Compound & Space group & Case & Theory & Remark & Result & experiment \\
\hline
Zr5FeSb3 & P63/mcm & Mn substituting for Fe, 1 in 4 & HSE06 & - & density of states N(E) averaged over approximately EF ± 0.4 eV 0.504 states/eV per atom; spin polarisation in the vicinity of the Fermi level -0.55 %; net magnetic moment of the simulation cell (spin only) 11.19 μ_B; largest on-site spin moment 4.408 μ_B & - \\
Mg6S5Se & C2/m & As_S center (site 2 of 3), 1 out of 20 & PBEsol & doubtful: the moment doesn't fit the electron count, so bands are partly filled on this k-mesh & net magnetic moment of the simulation cell (spin only) 0.778 μ_B; largest on-site spin moment 0.270 μ_B & - \\
ordered KIrTe1.5Se0.5 & Cm & - & MACE-MPA-0 (machine-learned potential) & - & bulk elastic modulus 47 GPa & - \\
W2SeTe3 & Cm & sheet, 2 layers & r2SCAN+SOC & doubtful & ionization potential (IP) 4.24 eV & - \\
Ir2CoGa4 & R-3m & Rh_Ir center, 1 out of 8 & HSE06 & - & density of states N(E) averaged over approximately EF ± 0.4 eV 0.388 states/eV per atom & - \\
Pt2Cu & P3m1 & Ag_Pt center (site 1 of 4), 1 out of 24 & r²SCAN & - & energy of substitution 0.50 eV & - \\
A15 trivanadium silicide & - & - & MS1 & - & E_form -0.42 eV/atom & formation enthalpy = -37 kcal/mol, or -0.401 eV/atom (A15, 298 K) \\
TbCuSi & P63/mmc & neutral Si-on-Cu antisite, 24-atom cell, from the pure elements & PET-OMat-S (machine-learned potential) & - & formation enthalpy -0.20 eV & - \\
Na4Li4HfSnO8 & P-1 & - & vdW-DF-C09 & doubtful: it includes the strain energy of another functional's geometry & mixing enthalpy with respect to C2/m Na2Li2HfO4 and C2/m Na2Li2SnO4 10.14 meV per atom & - \\
Ca2Rh3Zn & R-3m & V_Rh^0 center, 24-site supercell & PBEsol & - & density of states N(E) averaged over approximately EF ± 0.4 eV 0.787 states/eV per atom & - \\
Y6ZnSe5 & C2/m & - & PBEsol & - & computed Eg 0.00 eV & - \\
Sr2NiCuAs2 & P-6m2 & - & r²SCAN & doubtful & density of states N(E) averaged over approximately EF ± 0.4 eV 0.372 states/eV per atom & - \\
Sr2Pd4As3 & I-4m2 & (100) slab, 8.5 Å thick film & r2SCAN+D3(BJ)-ATM & doubtful & density of states N(E) averaged over approximately EF ± 0.2 eV 0.469 states/eV per atom & - \\
Fe4Pt3Pd2 & C2/m & (100) slab, 8.0 Å thick film & HSE12s & - & net magnetic moment μ 1.73 μB/atom & - \\
Pt2Al & - & film, in (100) orientation,, roughly 11 Å in thickness, outermost Pt sites occupied by Ir & PBEsol & - & vacuum work function 4.73 eV & - \\
Ge2VF8 & C2/m & v_F^0 center (next to 1 Ge and 1 V), 33-site supercell & HSE06+D3(BJ) & doubtful & computed largest spacing between adjacent energy levels near the Fermi level 1.753 eV & - \\
PdAuIn2 & P4/mmm & (110) slab, 7.0 Å thick film & LDA & - & vacuum work function 4.70 eV & - \\
ordered Sn0.4375Si0.5625 & Cm & V_Sn^0 center (site 5 of 7), 48-atom supercell, Si-rich conditions & r²SCAN & doubtful: a label or description may not fit the structure that was computed & formation enthalpy 0.98 eV & - \\
Sc3ZnAl2 & P4/mmm & Ga_Zn center, 1 out of 4 & rev-vdW-DF2 & doubtful: it includes the strain energy of another functional's geometry & energy of substitution -0.44 eV & - \\
Hf2V3Co & R-3m & B_i^0 center, 24-site supercell & LDA & - & density of states N(E) averaged over approximately EF ± 0.4 eV 1.057 states/eV per atom & - \\
Sc2VRh5B2 & P4/mbm & Sc_Rh^0 center (14-fold site), relative to the pure elements, supercell of 40 atoms & HSE06 & doubtful: it includes the strain energy of another functional's geometry & formation enthalpy 2.18 eV & - \\
Cd2ZnSSe2 & P3m1 & (11-20) surface, 6.2 Å film & PBEsol & - & ionization potential (IP) 5.75 eV & - \\
Ti4Pd4Zn & I4/mmm & neutral Pd vacancy, 27-atom cell & LDA & - & density of states N(E) averaged over approximately EF ± 0.4 eV 1.011 states/eV per atom & - \\
RbTl2F7 & Cmmm & (100) slab, 3.4 Å thick film & HSE06 & - & ⟨dNN⟩ 2.221 Å; film thickness measured between the outermost atomic centers 2.860 Å; min. internuclear distance 2.059 Å & - \\
YFeRuAsP & C2 & - & r²SCAN & - & volume per atom 15.7 Å³/atom & - \\
Nb2WVS8 & Pmm2 & - & HSE06+D3(BJ) & - & density of states N(E) averaged over approximately EF ± 0.4 eV 0.139 states/eV per atom; largest on-site spin moment 1.414 μ_B & - \\
Rb2NiCl5 & I4mm & - & r²SCAN & - & modulus of rigidity (Hill average) 7.43 GPa; VRH-averaged elastic modulus E 19.13 GPa; second-order elastic constant C11 23.20 GPa; second-order elastic constant C12 9.26 GPa; second-order elastic constant C13 12.01 GPa; second-order elastic constant C33 21.73 GPa & - \\
K3Ag2AuAs2 & C2/m & - & PBEsol & - & longitudinal sound speed in the polycrystalline material 2.864 km s⁻¹; polycrystalline shear wave velocity 1.511 km s⁻¹; θD from the mean sound velocity 168.2 K & - \\
BaMg9Al3 & C2/m & Cu_Mg center (10-fold site), 1 out of 36 & r²SCAN & doubtful & energy of substitution -0.11 eV & - \\
MgO2 (magnesium peroxide) & Pa-3 & Ca_Mg center, 1 out of 16 & MN12-SX & - & computed largest spacing between adjacent energy levels near the Fermi level 6.660 eV; computed occupied-unoccupied gap 6.660 eV & MgO2 (Pa-3): optical gap = 4.41 eV (nanostructure, UV-Vis absorption) \\
Hf2ZrSnS8 & C2/m & - & r2SCAN+rVV10 & - & computed Eg 0.24 eV & - \\
1T-vanadium disulfide & P-3m1 & Sb_S center, 1 out of 18 & HSE06+D3(BJ) & doubtful & net magnetic moment of the simulation cell (spin only) 4.505 μ_B; largest on-site spin moment 1.585 μ_B & - \\